First-principles data

At the r2SCAN level, LaPdCuSi2 (I-4m2) shows a cell volume per atom of 17.7 Å³ per atom.
At the r2SCAN level, α-Li3N shows a cell volume per atom of 10.9 Å³ per atom. Experiment gives it a volume of 11.36 Å³/atom (diffraction).
According to r2SCAN, chalcopyrite ZnGeSb2 has a cell volume per atom of 28.5 Å³ per atom.
According to HSE06, Ba9Cu2Zn4O14 (C2/m) has a cell volume per atom of 17.8 Å³ per atom.
According to r2SCAN, PbCuF6 (P-1) has a cell volume per atom of 13.8 Å³ per atom.
At the HSE06+D3 level, 15R-ZnS (R3m) shows a cell volume per atom of 19.2 Å³ per atom. As measured, it has a volume of 19.85 Å³/atom (15-layer polytype, diffraction).
At the r2SCAN level, Mg3Al (I4/mmm) (no spin) shows a cell volume per atom of 20.6 Å³ per atom.
At the r2SCAN level, Ca2Sb (I4/mmm) shows a cell volume per atom of 31.6 Å³ per atom. Measurements on Ca2Sb (I4mm) find a volume of 30.04 Å³/atom (diffraction).